Computed values

In experiments on CsVO3 (Pbcm), the optical gap is 3.37 eV (powder, indirect transition, Tauc plot). Within PBE0, the cesium vanadium oxide CsVO<sub>3</sub> (#57) (r2SCAN-optimized structure) (remark: it relaxed far from the starting structure) is found to have a calculated band gap of 5.5 eV.
When CoSb2O6 (P42/mnm) is measured, the optical gap is 1.82 eV (powder, UV-visible spectroscopy). Within r2SCAN+rVV10, corrected for spin-orbit coupling, CoSb2O6 (P42/mnm) is found to have a calculated band gap of 0.1 eV.